Computed values

Compound  Symmetry  Case  Functional  Cell volume per atom [Å^3/atom]  experimental value
CsH4KRb2  No. 123  -  r2SCAN  28  -
GeS2 (germanium(IV) sulfide)  No. 136  -  r2SCAN  20  GeS2 (I-42d): volume = 22.88 Å³/atom (diffraction)
Hg3Mg3Se4Te2  No. 156  -  PBEsol  29  -
Cu2Nb3  No. 139  -  r2SCAN  16  -
AgNiZn2  No. 123  -  SOGGA  13  -
Br4Fr5H  No. 87  -  PET-MAD-S 1.6 (machine-learned potential)  47  -
InPS  No. 11  -  AM05  20  -
Ca2Cl2Te  No. 164  -  WC  27  -
AlInS4Zn  No. 82  +3% (100) biaxial strain  rev-vdW-DF2  23  -
Hg2Mg2Se3Te  P-4m2  -1.6% biaxial strain in the (100) plane  PBEsol  28  -
Cd2Se2TeZn  No. 44  -  HSE06  29  -
Mo2TaV  No. 12  -  optB88-vdW  16  -